Calculations on AgNaRbF6 [C2] with DFT (r2SCAN) yield a mean atomic volume of 18.6 Å³ per atom.
Calculations on FeScGe [Pnma] with DFT (r2SCAN) yield a mean atomic volume of 16.3 Å³ per atom.
Calculations on bustamite-type FeCaSi2O6 with r²SCAN+U yield a mean atomic volume of 12.1 Å³ per atom. In experiments on FeCaSi2O6 (C2/c), the volume is 11.23 Å³/atom (100 K, diffraction).
With r²SCAN+rVV10, we obtain for C6H2CaO4S [Pbcm] a mean atomic volume of 11.7 Å³ per atom. Measurements on C6H2CaO4S (Pbcm) find a volume of 11.92 Å³/atom (293 K, diffraction).
Calculations on PuNa2SbS4 [P2/m] with DFT (r2SCAN) yield a mean atomic volume of 23.4 Å³ per atom.
With DFT (r2SCAN), we obtain for Al3CuPd12 [P4/mmm] a mean atomic volume of 14.4 Å³ per atom.
Calculations on AlCoFeTi [F-43m] with DFT (r2SCAN) yield a mean atomic volume of 11.9 Å³ per atom.
Calculations on Ga3Rh2NiZr3 [P-62m] with DFT (r2SCAN) yield a mean atomic volume of 16.5 Å³ per atom.
Calculations on W2NpNaO8 [I-4] with DFT (r2SCAN) yield a mean atomic volume of 13.4 Å³ per atom.
Calculations on Mn2NaCl5 [Cmcm] with r²SCAN+U+rVV10 yield a mean atomic volume of 28.2 Å³ per atom.
With DFT (r2SCAN), we obtain for CaRbCs2F6 [Fm-3m] a mean atomic volume of 22.1 Å³ per atom.
Calculations on CaFeNiSi2 [I-4m2] with DFT (r2SCAN) yield a mean atomic volume of 15.4 Å³ per atom.
Calculations on ordered TiPdAuIn0.5Al0.5 [P-4m2] with DFT (r2SCAN) yield a mean atomic volume of 16.4 Å³ per atom.
Calculations on C20H22Br2N2O2 [P-1] with r²SCAN+rVV10 yield a mean atomic volume of 9.7 Å³ per atom. When it is measured, the volume is 10.10 Å³/atom (113 K, diffraction).
With DFT (r2SCAN), we obtain for Pt6Ni5As [Immm] a mean atomic volume of 13.5 Å³ per atom.
Calculations on C14H11Cl2NO [Cc] with r²SCAN+rVV10 yield a mean atomic volume of 10.4 Å³ per atom.